Relaxed structures from a DFT study of interstitial Al in Y2O3 (Ia-3)

They can include metastable forms and reference structures, such as a clean host or a free molecule. Learned potentials proposed many of the starting structures, and made any amorphous part.

A periodic cell (AlO48Y32, charge +1), relaxed in r2SCAN with forces of up to 0.27 eV/Å left:
81
Lattice="0 0 -10.6087 0 10.6087 0 10.6087 0 0" pbc="T T T"
Y 2.622 2.963 -10.593
Y 5.277 5.295 -10.599
Y 7.937 7.59 -10.598
O 3.939 1.414 -9.611
O 6.822 3.92 -9.58
O 9.149 9.204 -9.586
O 1.458 6.806 -9.506
O 1.523 9.954 -9.324
O 1.016 3.902 -9.232
O 6.319 6.791 -9.216
O 4.32 9.118 -9.244
O 6.799 1.043 -9.115
O 9.964 1.274 -9.126
O 3.909 4.26 -9.102
O 9.195 6.309 -9.112
Y 5.355 2.682 -8.325
Al 0.475 0.137 -8.114
Y 10.48 7.9 -8.145
Y 3.28 0.034 -7.983
Y 2.301 5.359 -7.961
Y 7.561 5.331 -7.94
Y 8.248 10.463 -7.868
Y 10.564 2.898 -7.6
Y 5.277 7.919 -7.585
O 1.489 1.251 -7.143
O 3.887 6.343 -6.777
O 6.582 9.545 -6.757
O 4.316 1.522 -6.681
O 6.337 3.808 -6.678
O 9.172 4.345 -6.743
O 1.025 6.785 -6.635
O 9.223 8.758 -6.55
O 9.114 1.373 -6.374
O 1.454 3.973 -6.33
O 6.698 6.635 -6.319
O 3.809 9.234 -6.326
Y 5.288 0.007 -5.265
Y 2.637 2.327 -5.347
Y 7.927 2.993 -5.289
Y 5.244 5.265 -5.293
Y 2.635 7.621 -5.294
Y 10.481 10.481 -5.303
Y 10.577 5.332 -5.244
Y 7.782 8.163 -5.158
O 6.776 1.387 -4.251
O 3.752 3.905 -4.251
O 1.433 9.213 -4.289
O 9.059 6.623 -4.179
O 1.004 1.455 -4.052
O 9.535 3.797 -3.918
O 4.251 6.789 -3.906
O 6.247 9.166 -3.852
O 3.893 1.073 -3.829
O 6.642 4.249 -3.796
O 1.366 6.335 -3.788
O 9.18 9.527 -3.754
Y 5.27 2.66 -2.982
Y 10.579 7.905 -3.009
Y 7.571 0.012 -2.665
Y 2.316 10.596 -2.729
Y 2.986 5.307 -2.633
Y 8.26 5.257 -2.602
Y 0.02 2.668 -2.354
Y 5.274 7.947 -2.275
O 9.199 1.092 -1.533
O 1.376 4.257 -1.486
O 6.654 6.335 -1.474
O 3.934 9.597 -1.495
O 6.379 1.543 -1.359
O 4.228 3.8 -1.357
O 9.537 6.805 -1.367
O 1.081 9.039 -1.443
O 1.483 1.358 -1.152
O 9.152 3.912 -1.009
O 3.782 6.69 -1.007
O 6.821 9.232 -1.039
Y 10.544 10.501 -0.3
Y 5.36 0.008 -0.034
Y 7.979 2.302 -0.004
Y 0.014 5.366 -0.019
Y 2.669 8.338 -0.005
